Computed values

crystal  symmetry  case  functional  remark  result  measured
tetragonal manganese aluminum germanide (Mn2AlGe)  I4mm, tetragonal  -  DFT (r2SCAN)  doubtful: the cells may be in different spin or electronic states, so their differences needn't come from the stated change  crystallographic density Dx 6.535 g/cm^3; mean nearest-neighbour distance 2.429 Å; a-axis length 2.743 Å; unit-cell edge length c 14.15 Å; average Al-site bond length (10 nearest neighbors) 2.646 Å  -
orthorhombic intermetallic LaAgGa2Al  Imm2, orthorhombic  -  hybrid DFT (HSE06)  -  calculated VBM–CBM gap 0.00 eV  -
monoclinic In2PbGeTe2  Cm, monoclinic  ε_biax = +1% in the (001) plane  r2SCAN+rVV10  without LO-TO splitting  top zone-centre optical mode 226 cm-1  -
L12 Fe3Pt  Pm-3m  -  DFT (PBEsol)  -  volume 12.4 Å^3/atom  volume 12.97 Å³/atom (diffraction)
monoclinic AgZnSO4F  C2/c, monoclinic  -  evGW@r2SCAN  -  calculated min. direct gap 6.374 eV  -
Mg2GeO4  P-3m1  -  DFT (r2SCAN)  without LO-TO splitting  top zone-centre optical mode 802 cm-1  Mg2GeO4 (Fd-3m): highest zone-centre phonon 777 cm⁻¹ (powder, Raman)
Pb2SrS3  Immm  -  r2SCAN+rVV10  -  volume 26.6 Å^3/atom  -
cubic Sr6SnSiO2  Fm-3m, cubic  -  MACE-MPA-0 (machine-learned potential)  -  volume 26.6 Å^3/atom  -
Ag4SrP2  R-3m  -  hybrid DFT (HSE06)  without LO-TO splitting  top zone-centre optical mode 236 cm-1  -
rhombohedral In2Sb2S3Se3  R3m, rhombohedral  ε_biax = +2% in the (0001) plane  HSE06+D3(BJ)  -  calculated min. direct gap 1.347 eV; E_strained − E_unstrained 6.935 meV/atom; average in-plane stress (σxx + σyy)/2 (tensile > 0) 2.310 GPa  -
tetragonal intermetallic NbIr2  I4/mmm, tetragonal  -  WC  -  electronic density of states near the Fermi level (within about 0.2 eV) 1.386 states/eV per atom; average Fermi velocity 2.902 10⁵ m/s  -
monoclinic Be2Zn2TeSe3  Pm, monoclinic  -  DFT (r2SCAN)  -  volume 21.2 Å^3/atom  -